Formula; Symmetry; System; Functional; Volume [A^3/atom]; measured
KRbH2I4; I422, #97; I422 ordered phase, 33% dissimilar pairs; HSE06; 38; -
AuSi; P63/mmc; -; r2SCAN+SOC; 18; -
Ag6AsPO8; R3, #146; -4.5% (10-10) biaxial strain; r²SCAN; 14; -
Li6PO5Br; F-43m; -; SevenNet-0 (machine-learned potential); 11; -
C4Br4S3; P-1, #2; external pressure of 1 GPa; r2SCAN+D3(BJ); 21; -
GaIn7N5Sb3; R3m, #160; -; PBEsol; 20; -
Ga3FeSc3Ge2; P-62m, #189; +1% (10-10) biaxial strain; PBEsol; 17; -
Mn3BeTe4; P-4m2, #115; uniaxial strain ∥ [110]: +1.5%; SevenNet-l3i5 (machine-learned potential); 30; -
GaRh2Zr; Fm-3m, #225; -; r²SCAN; 16; -
Zn2Ba3O5; Immm, #71; -; PBEsol; 17; -
C5FeO5; C2/c, #15; -; r2SCAN+D3(BJ); 15; volume 16.01 Å³/atom (diffraction)
InSbF6; C2/m, #12; uniaxial strain ∥ [100]: +1.5%; PET-MAD-S 1.6 (machine-learned potential); 18; -
C4H6AuF6N2P; Pa-3, #205; uniaxial strain ∥ [110]: -2%; rVV10; 11; unstrained C4H6AuF6N2P (Pa-3): volume 11.80 Å³/atom (90 K, diffraction)
OsMnBaO6; P312, #149; -3% (0001) biaxial strain; SevenNet-0 (machine-learned potential); 15; -
RbCs3OCl2; Immm, #71; -; HSE06; 40; -
SnCaBaO4; Cmc21, #36; -; rigid-ion Morse (force field); 15; -